Simulation summary

[HSE06@PBE] ordered W0.5Mo0.5O3 (space group P4mm), (001) biaxial strain, ε = +2%: calculated smallest direct gap = 1.766 eV
[PET-MAD-S 1.6 (machine-learned potential)] ScLuF6 (space group P2/m): formation energy = -4.3 eV per atom
[MACE-MPA-0 (machine-learned potential)] Au3Cu3Sn5Bi (space group P3m1): formation energy = -0.1 eV per atom
[GLLB-SC] ZrBr4 (zirconium(IV) bromide) (space group P2/c), +3% (001) biaxial strain, out-of-plane dimension fixed (remark: doubtful): hole mass (harmonic mean over directions) = 1.965 m_e
[DFT (r2SCAN)] PdAuSn8 (space group C222), (100) biaxial strain, ε = -1.5%: lattice constant a = 6.615 Å, lattice constant b = 11.66 Å, lattice constant c = 6.360 Å, density = 8.480 g/cm³, mean distance to the nearest neighbour = 2.811 Å, shortest distance from Pd to its first shell of neighbours = 2.798 Å
[MACE-MPA-0 (machine-learned potential)] Pd3AgAuIn (space group P3m1): formation energy = -0.3 eV per atom
[DFT (LDA)] Pb3SiS8 (space group R-3m): density of states within about 0.4 eV of the Fermi level = 0.315 states/eV per atom
[MACE-MPA-0 (machine-learned potential)] TaNbN2 (space group P-6): shear modulus (Hill average) = 95.54 GPa, Young's modulus (Hill average) = 262.9 GPa, elastic constant C11 = 468.3 GPa, elastic constant C12 = 312.6 GPa, elastic constant C13 = 263.5 GPa, elastic constant C33 = 573.3 GPa
[GW (G0W0 from PBE)] AlN (aluminium nitride) (space group Fm-3m), (111) biaxial strain, ε = +1%: calculated band gap = 5.7 eV; vs experimental value: unstrained AlN (phase not stated): band gap = 6.2 eV (298 K, second group's measurement, ±0.1 eV, optical absorption)
[SevenNet-0 (machine-learned potential)] ordered Sn1.5Ge0.5SiN4 (space group Pm): lowest optical phonon at the zone centre (negative if imaginary) = 74.94 cm⁻¹
[TPSS] SnGe2O6 (space group C2), +2.4% (001) biaxial strain, out-of-plane dimension fixed: energy relative to the unstrained cell = 2.146 meV/atom, mean in-plane stress, positive in tension = 1.162 GPa
[DFT-PBE] ordered In0.8Ga0.2P0.4As0.6 (space group Imm2): volume = 27 Å³ per atom
[DFT-PBE] zinc-blende ZnSe (space group F-43m): shear modulus (Hill average) = 27.42 GPa, Young's modulus (Hill average) = 70.94 GPa, elastic constant C11 = 80.34 GPa, elastic constant C12 = 45.71 GPa, elastic constant C44 = 37.32 GPa; vs experimental value: shear modulus = 29.1 GPa, Young's modulus = 67.2 GPa (cubic), C11 = 81 GPa (cubic ZnS structure), C12 = 48.8 GPa (cubic, 293 K), C44 = 40.7 GPa (cubic, single crystal, 298 K)
[WC] BiSbO4 (space group P-1), at 5 GPa: calculated band gap = 2.1 eV
[DFT-PBEsol] CaCo4O8 (space group R-3m) (remark: doubtful: the average over energy may be far from the value at the Fermi level itself, and can even change the other way): spin polarisation near the Fermi level = -61.57 %
[r²SCAN+rVV10] HfTa2NbC4 (space group Cm): calculated band gap = 0.0 eV
[PET-MAD-S 1.6 (machine-learned potential)] HfSiO4 (hafnium orthosilicate) (space group Cmmm), (001) biaxial strain, ε = -1.2% (remark: without LO-TO splitting): highest zone-center phonon = 905 cm⁻¹; vs experimental value: unstrained HfSiO4 (I41/amd): highest zone-centre phonon = 1022 cm⁻¹ (powder, Raman spectroscopy)
[DFT-PBEsol] VWC2 (space group Pmm2), in the TaWC2 lattice: density of states within about 0.2 eV of the Fermi level = 0.844 states/eV per atom, mean Fermi velocity = 2.654 10⁵ m/s
[DFT (LDA)] TaAsO (space group C2/m) (remark: doubtful: it includes the strain energy of another functional's geometry): formation energy = -1.3 eV per atom
[DFT-PBEsol] CdNiTe2 (space group Cm): mean distance from the Ni site to its 4 nearest neighbours = 2.481 Å
[MACE-MPA-0+D3(BJ) (machine-learned potential)] In6P4SbAs (space group Cm): lowest optical phonon at the zone centre (negative if imaginary) = 46.14 cm⁻¹
[DFT-PBE] EuMg2Sb2 (space group P-3m1) (remark: doubtful): density of states within about 0.2 eV of the Fermi level = 0.360 states/eV per atom, spin polarisation near the Fermi level = 90.37 %
[PET-OMat-S (machine-learned potential)] Ti2AgCu (space group P4mm), +1.5% biaxial strain in the (001) plane: volume = 16 Å³ per atom
[DFT (r2SCAN)] MoSiC2 (space group P3m1), +3% uniaxial strain along [0001], other dimensions held (remark: without LO-TO splitting): highest zone-center phonon = 768 cm⁻¹